Simulation summary

With GGA-PBE, we obtain for Ge3SSeTe (Cm) a calculated band gap of 0.58 eV. With HSE06@PBE, we obtain for the zinc blende gallium(III) phosphide(110) surface (7.7 Å thick film) a calculated band gap of 1.86 eV. Measurements on bulk GaP (F-43m) find a band gap of 2.24 eV (300 K). With rVV10, we obtain for Mo3 S8 V1 (Pm) a calculated band gap of 0.00 eV. Calculations on a (110)-oriented slab of Ti1 Zn1 (roughly 9 Å in thickness, outermost Zn sites occupied by Pd) with GGA-PBEsol yield a calculated band gap of 0.00 eV. Calculations on D03 Ta3W with rSCAN yield a calculated band gap of 0.00 eV. With GGA-PBEsol, we obtain for a free-standing 2D crystal of Sb1 Te4 V1 a calculated band gap of 0.00 eV. With WC, we obtain for indium metal (In) (I-43d) a calculated band gap of 0.00 eV. Experiment gives In (I4/mmm) a band gap of 0 eV (a metal, no gap). With HSE, we obtain for SnSi2Ge3 (P1) a calculated band gap of 0.74 eV. With GGA-PBE, we obtain for the hexagonal PtPb(11-20) surface (6.5 Å thick film) a calculated band gap of 0.00 eV. With GGA-PBEsol, we obtain for the hexagonal Ti3Sn(0001) surface (4.7 Å thick film) a calculated band gap of 0.00 eV. With GGA-PBE, we obtain for zinc blende aluminium antimonide a calculated band gap of 1.23 eV. When AlSb (F-43m) is measured, the band gap is 1.6 eV (sphalerite, 298 K). Calculations on the (11-20) surface of wurtzite CuCl (P63mc) (5.6 Å film) with PBE+D3(BJ) yield a calculated band gap of 2.08 eV. As measured, bulk CuCl (F-43m) has a band gap of 3.4 eV. Calculations on the C1 Mo2 N1 Ta2(100) surface (I-4m2) (6.5 Å thick film) with GGA-PBE yield a calculated band gap of 0.00 eV. Calculations on the (101) surface of Bi2O2S (I4/mmm) (10.9 Å film) with GGA-PBEsol yield a calculated band gap of 1.63 eV. Calculations on antimony(III) selenide (Sb2Se3) (Pnma) with RPBE+D3(BJ) yield a calculated band gap of 0.85 eV. In the lab, it shows a band gap of 1.2 eV (orthorhombic, 0 K, approximate). With HSE, we obtain for I4 S3 Sb4 Se1 (Pm) a calculated band gap of 2.03 eV.